Formula  Symmetry  System  Method  Remark  Result  experiment
Pt7Cu  Fm-3m  -  LAK  -  N(E) within ~0.2 eV of EF 1.174 states/eV per atom  -
Ti2PdN  R-3m  -  DFT (LDA)  -  N(E) within ~0.2 eV of EF 0.595 states/eV per atom; ⟨vF⟩ 3.101 10⁵ m/s  -
Cu2SnS3 (dicopper tin trisulfide)  Imm2  -  LDA+SOC  -  N(E) within ~0.2 eV of EF 0.072 states/eV per atom  -
hexagonal GaTe  P63/mmc  -1.2% uniaxial strain along [1-100]  rVV10  -  N(E) within ~0.2 eV of EF 0.024 states/eV per atom; E_strain 0.836 meV/atom; tension-positive uniaxial stress -0.719 GPa  -
Y2Ag2ZnHgGa4  C222  -  DFT-PBEsol  -  N(E) within ~0.2 eV of EF 0.342 states/eV per atom  -
SrFeCoSi2  I-4m2  +2.25% biaxial strain in the (001) plane, other dimensions held  DFT (LDA)  -  N(E) within ~0.2 eV of EF 0.577 states/eV per atom  -
Co2Zn2Ge  P-3m1  -  rMS-RPBEl  -  N(E) within ~0.2 eV of EF 0.610 states/eV per atom  -
MoCuAl  P4/nmm  -  hybrid DFT (HSE06)  -  N(E) within ~0.2 eV of EF 0.309 states/eV per atom  -
Pd3TeS2Se3  P3m1  -  DFT (LDA)  -  N(E) within ~0.2 eV of EF 0.462 states/eV per atom  -
L12 FePd3  -  +3% biaxial strain parallel to (110)  WC  -  N(E) within ~0.2 eV of EF 0.904 states/eV per atom; ⟨vF⟩ 2.930 10⁵ m/s; spin polarization ratio near the Fermi energy -48.43 %; largest single-site spin moment (m_max) 3.345 μB  unstrained FePd3 (Pm-3m): ordered moment = 3 μB (for Fe, neutron diffraction)
ZrNi2Si2  I4/mmm  -  DFT (r2SCAN)  -  N(E) within ~0.2 eV of EF 0.548 states/eV per atom  -
Pd2AgSn2  P3m1  -  DFT-PBEsol  -  N(E) within ~0.2 eV of EF 0.325 states/eV per atom; polycrystalline shear modulus in the Voigt-Reuss-Hill approximation 34.08 GPa; VRH-averaged elastic modulus E 93.27 GPa; single-crystal elastic constant C11 169.9 GPa; single-crystal elastic constant C12 105.1 GPa; single-crystal elastic constant C13 80.84 GPa  -
Hf2ZrCN2  I4mm  -  WC  -  N(E) within ~0.2 eV of EF 0.246 states/eV per atom  -
Ta2Ru  P-3m1  -  MS0  -  N(E) within ~0.2 eV of EF 0.360 states/eV per atom; total energy with respect to the I4/mmm structure -30.13 meV/atom  -
Zr2Ti3VO2  Imm2  uniaxial [010] strain of -3.6%  r2SCAN+D3(BJ)+SOC  -  N(E) within ~0.2 eV of EF 0.567 states/eV per atom; E_strain 14.87 meV/atom; tension-positive uniaxial stress -9.377 GPa  -
B2 RuAl  Pm-3m  -1.2% uniaxial strain along [001]  TASK  -  N(E) within ~0.2 eV of EF 0.711 states/eV per atom; ⟨vF⟩ 6.210 10⁵ m/s; free-carrier plasma energy averaged over all directions 8.377 eV; intraband plasma energy for polarisation parallel to the basal plane 8.360 eV; intraband plasma energy for polarisation parallel to the c axis 8.411 eV; directionally averaged resistivity–mean free path product 5.473 10⁻¹⁶ Ω m²  -
TaTi3C4  Cmmm  -  WC  -  N(E) within ~0.2 eV of EF 0.244 states/eV per atom  -
CaAg2Ge2  I4/mmm  on the lattice of CaNi2Ge2  HISS  -  N(E) within ~0.2 eV of EF 0.198 states/eV per atom  -
V2Te  I4/mmm  -  DFT (r2SCAN)  -  N(E) within ~0.2 eV of EF 1.165 states/eV per atom; ⟨vF⟩ 2.970 10⁵ m/s; free-carrier plasma energy averaged over all directions 4.747 eV; intraband plasma energy for polarisation parallel to the basal plane 4.914 eV; resistivity–mean free path product in the basal plane 8.558 10⁻¹⁶ Ω m²  -
VReS3Se  P3m1  -  rVV10  -  N(E) within ~0.2 eV of EF 0.966 states/eV per atom; polycrystalline shear modulus in the Voigt-Reuss-Hill approximation 29.03 GPa; VRH-averaged elastic modulus E 73.25 GPa; single-crystal elastic constant C11 120.3 GPa; single-crystal elastic constant C12 19.11 GPa; single-crystal elastic constant C13 27.62 GPa  -
V7Cr  I4/mmm  -  hybrid DFT (HSE06)  -  N(E) within ~0.2 eV of EF 1.178 states/eV per atom  -
Ti2NiAl3  R-3m  lattice parameters set to Ti2PdAl3 values  DFT (r2SCAN)  doubtful: a missing or small moment may come from starting with too little spin, or none  N(E) within ~0.2 eV of EF 0.985 states/eV per atom  -
TaPt  P4/nmm  -3% biaxial strain parallel to (100)  r2SCAN+D3(BJ)  -  N(E) within ~0.2 eV of EF 0.473 states/eV per atom; ⟨vF⟩ 5.577 10⁵ m/s; E_strain 24.06 meV/atom; direction-averaged in-plane stress σip (positive for tension) -7.620 GPa  -
WMoSi2C4  P3m1  -1% uniaxial strain along [0001]  HISS  -  N(E) within ~0.2 eV of EF 0.233 states/eV per atom; E_strain 1.813 meV/atom; tension-positive uniaxial stress -5.061 GPa  -
Al2In3P4Sb  R3m  -  DFT-PBEsol  -  N(E) within ~0.2 eV of EF 0.081 states/eV per atom  -
ScLiZnAl  F-43m  -  BEEF-vdW  -  N(E) within ~0.2 eV of EF 0.386 states/eV per atom; ⟨vF⟩ 5.687 10⁵ m/s; free-carrier plasma energy averaged over all directions 4.526 eV; directionally averaged resistivity–mean free path product 13.48 10⁻¹⁶ Ω m²  -
LaZrC  Pmmn  -  rev-vdW-DF2  -  N(E) within ~0.2 eV of EF 0.894 states/eV per atom  -
GePb9  R3m  -  DFT-PBEsol  doubtful  N(E) within ~0.2 eV of EF 0.297 states/eV per atom  -
NiNbAl2  P4/mmm  -  DFT (r2SCAN)  -  N(E) within ~0.2 eV of EF 0.538 states/eV per atom; ⟨vF⟩ 4.209 10⁵ m/s; polycrystalline shear modulus in the Voigt-Reuss-Hill approximation 90.22 GPa; VRH-averaged elastic modulus E 227.9 GPa; single-crystal elastic constant C11 260.4 GPa; single-crystal elastic constant C12 108.3 GPa  -
HfZrB4  Immm  -  DFT (LDA)  -  N(E) within ~0.2 eV of EF 0.104 states/eV per atom  -
TaRuAl  P-62m  -  MS1  -  N(E) within ~0.2 eV of EF 0.492 states/eV per atom  -
Ag2In2Se3S  Pm  -  DFT-PBEsol  -  N(E) within ~0.2 eV of EF 0.056 states/eV per atom  -